DFT results

When diopside (CaMgSi2O6) [C2/c] is calculated with HSE06, the ε∞ is 2.77.

We ran rVV10 on tetragonal V5Ge3 [#140] and found that its volume is 14.1 Å³/atom. Experimentally, V5Ge3 (P63/mcm) has a volume of 14.23 Å³/atom (diffraction).

When rock-salt AgBr [#225] is calculated with PBEsol, the longitudinal sound speed cl is 3.12 km/s, the transverse sound velocity is 1.24 km/s and the Debye temperature is 144 K. When it is measured, the longitudinal speed of sound is 2.9 km/s and the Debye temperature is 140 K (calorimetric, fit at T near theta/2).

When Ca3Al2Si3O12 [Ia-3d] is calculated with r2SCANh, the shear modulus of a randomly oriented polycrystal is 111 GPa, the isotropic Young's modulus is 275 GPa, the isotropic Poisson ratio ν is 0.238, the elastic stiffness constant C11 is 333 GPa, the elastic stiffness constant C12 is 95.5 GPa and the elastic stiffness constant C13 is 95.5 GPa. As measured, Ca3Al2Si3O12 (Ia-3d) has a shear modulus of 106 GPa (cubic garnet, ceramic, 300 K, Brillouin spectroscopy), a Poisson's ratio of 0.24 (grossular, isotropic mean value for mineral), a C11 of 321.7 GPa (grossular, garnet, single crystal, 298 K, 99 mol% grossular) and a C12 of 91 GPa (295 K, Brillouin scattering).